HSE06 predicts that Sr2YTaO6 (I4/m, No. 87) has a magnetic moment of 0.00 μB/atom.
r2SCAN predicts that the (10-1) surface of Cu2MnTe3 (P21/m) has a surface energy of 0.06 J/m2.
Experimentally, Ba5Ta4O15 (P-3m1) has a band gap of 4.06 eV (undoped). G0W0 with spin-orbit coupling gives Ba5Ta4O15 (P-3m1, No. 164) a calculated band gap of 5.06 eV.
r²SCAN+rVV10 gives a (1 0 0) slab of MgBe2Te3 (Cmc21, No. 36) an ionization potential of 5.95 eV.
r2SCAN predicts that Mg3Ge9B36C (R3m, No. 160) has an electronic permittivity of 9.13, a lowest optical vibration at Γ of 80 cm⁻¹, a highest vibration at Γ, with the longitudinal shift of 1062 cm⁻¹ and a mean frequency of the polar vibrations of 107 cm⁻¹.
r2SCAN gives GeSiO4 (I-4, No. 82) a lattice thermal conductivity in r2SCAN at 300 K in the best direction of 13.17 W/(m K).
r2SCAN gives Mg4ZnSe5 (R3m, No. 160) a lattice thermal conductivity in its best direction at 300 K by the Boltzmann equation in r2SCAN of 15.53 W/(m K) and a rise in the lattice thermal conductivity in r2SCAN at 300 K with one isotope of each element of 7.09 %.
When Bi2Te3 (R-3m) is measured, the bulk modulus is 28.1 GPa (powder, equation-of-state fit below 3.2 GPa). r²SCAN+D4 predicts that rhombohedral Bi2Te3 (R-3m) has a bulk modulus of 27 GPa.
linear response in r²SCAN predicts that Ta2Te (P4/nmm, No. 129) has an electron-phonon coupling λ of 1.28.
r2SCAN gives Ag2HgGeTe2Se2 (C2, No. 5) a formation energy of -0.18 eV/atom.
r2SCAN predicts that Sc4BiS2 (R-3m, No. 166) has a magnetic moment of 0.00 μB/atom.
r²SCAN+U predicts that Mg3MnO4 (Cmmm, No. 65) has a formation energy of -2.76 eV/atom.
r²SCAN, from the elastic constants gives Ca5Ta4O15 (P-3c1, No. 165) a longitudinal sound speed of a polycrystal of 6.45 km/s, a shear sound speed of a polycrystal of 3.61 km/s and a Debye temperature from the elastic constants of 515 K.
r²SCAN, static, by perturbation theory predicts that AgAl3As2Te2 (P-4m2, No. 115) has a largest static d for like polarisations of 26.27 pm/V and a powder-averaged static d of 19.23 pm/V.
vdW-DF-cx gives Ca3CuON2 (P4/mmm) a magnetic moment of 0.00 μB/atom.
r²SCAN, from the Fermi surface predicts that YPt2Sn (P63/mmc) has a mean plasma frequency of 4.77 eV.
r²SCANh predicts that LiNO3 (R-3c, No. 167) has an electronic permittivity of 2.51, a lowest optical vibration at Γ of 138 cm⁻¹ and a highest vibration at Γ, with the longitudinal shift of 1543 cm⁻¹.
r2SCAN gives Cu3TaSe2S2 (Cmm2) an electronic permittivity by r2SCAN of 6.22.
AMSET without the carriers' screening of phonons (r²SCAN's bands fitted to HSE06's, with spin-orbit coupling) predicts that Ag2CdGeS4 (Pmn21, No. 31) (temperature: 600, bands: hse06, carriers: electrons, doping: 19) has a Seebeck coefficient with 10¹⁹ electrons per cm³ at 600 K by AMSET of -190 μV/K, a peak power factor with electrons at 600 K by AMSET of 3.8 μW/(cm K²), a peak power factor with electrons at 600 K by AMSET along the best axis of 4.1 μW/(cm K²), a ratio of the best axis's peak power factor with electrons at 600 K by AMSET to the worst axis's at that doping of 1.1 and a peak figure of merit with electrons at 600 K for an assumed lattice of 0.20.
r2SCAN gives a (1 3 0) slab of Mg4CuIn (C2/c, No. 15) a work function of 3.74 eV.
MPB, on r²SCAN+rVV10 with the gap of HSE06 predicts that ScInTe3 (R3m) has a least pitch of two waveguides at 1550 nm of 1109 nm.
Boltzmann equation in r²SCAN, with Zn's mass set to 112.4 predicts that ZnAl2Se4 (I-4, No. 82) (temperature: 300, grain: 20, mass of: Zn, mass: 112.4) has a share of the lattice thermal conductivity that is tunnelling between modes at 300 K by the Boltzmann equation in r2SCAN, with one element's mass changed of 1.00 %, a share of the heat-carrying phonons' scattering that is by four-phonon collisions at 300 K by the Boltzmann equation in r2SCAN, with one element's mass changed of 7.0 %, a free path beyond which half of the heat is carried at 300 K by the Boltzmann equation in r2SCAN, with one element's mass changed of 136.7 nm, a lattice thermal conductivity along a at 300 K by the Boltzmann equation in r2SCAN, with one element's mass changed of 7.30 W/(m K), a lattice thermal conductivity along b at 300 K by the Boltzmann equation in r2SCAN, with one element's mass changed of 7.30 W/(m K) and a lattice thermal conductivity along c at 300 K by the Boltzmann equation in r2SCAN, with one element's mass changed of 8.21 W/(m K).
r2SCAN predicts that Hf2ZrSb (Cmcm) has a formation energy of -0.49 eV/atom.
r2SCAN predicts that V2NiGa (Immm, No. 71) has a magnetic moment of 0.00 μB/atom.